- Zn9Te2SeC9 [P-62m]: SevenNet-l3i5 (machine-learned potential) average volume per atom 14 Å³ per atom
- CuPTe3 [P42/mnm]: MACE-MPA-0 (machine-learned potential) average volume per atom 30 Å³ per atom
- C10H8Cl2AgI2N2 [P-1], -2.4% biaxial strain in the (001) plane: r2SCAN+D3(BJ)-ATM average volume per atom 13 Å³ per atom
- LiScPb2O6 [R3]: r2SCAN average volume per atom 13 Å³ per atom
- VNi7 [Fm-3m], (001) biaxial strain, ε = +2%: LDA (remark: doubtful) average volume per atom 10 Å³ per atom
- MgPd3 [Pmmn], at 3 GPa: EAM (force field) average volume per atom 16 Å³ per atom
- Sr2MgAl3 [Cm]: r2SCAN+SOC average volume per atom 27 Å³ per atom; vs experimental value: Sr2MgAl3 (P63/mmc): volume 29.69 Å³/atom (293 K, diffraction)
- hcp hafnium metal: BEEF-vdW average volume per atom 22 Å³ per atom; vs experimental value: volume 22.35 Å³/atom (diffraction)
- Cu2CdSnSe3Te [Ama2]: r2SCAN average volume per atom 26 Å³ per atom
- VRu2MoN4 [P3m1]: PBEsol average volume per atom 9 Å³ per atom
- RbMg2Zn2As3 [P-4m2]: r2SCAN average volume per atom 24 Å³ per atom
- Nb5Te2 [I4/mmm]: rVV10 average volume per atom 22 Å³ per atom
- Ba2CuAgSb2 [P-6m2], under uniaxial strain of +1% in the [11-20] direction: PBEsol average volume per atom 30 Å³ per atom
- Ca2ZnNSb [P21/m], +1% biaxial strain in the (100) plane: optB88-vdW average volume per atom 22 Å³ per atom
- TaTi2Se4Te2 [P3m1], (0001) biaxial strain, ε = +2%: rev-vdW-DF2 average volume per atom 25 Å³ per atom
- Hf2TiO5 [Cmc21], at a pressure of 8 GPa: HSE06 average volume per atom 13 Å³ per atom